Calculations on Fe2Gd2Mn [No. 71] with PBEsol+SOC yield a net magnetic moment μ of 2.6 μ_B/atom.

Calculations on Ag4EuSb2 [No. 166] with DFT-PBEsol yield a net magnetic moment μ of 1.0 μ_B/atom. As measured, it has a saturation moment per atom of 0.9857 μB (trigonal CaCu4P2-type, single crystal, in a saturating field, 2 K, VSM magnetisation).